First-principles data

monoclinic GaTe in C2/m / SevenNet-l3i5+D3(BJ) (machine-learned potential) / atomic volume: 29 A^3/atom; vs expt.: volume 29.94 Å³/atom (diffraction)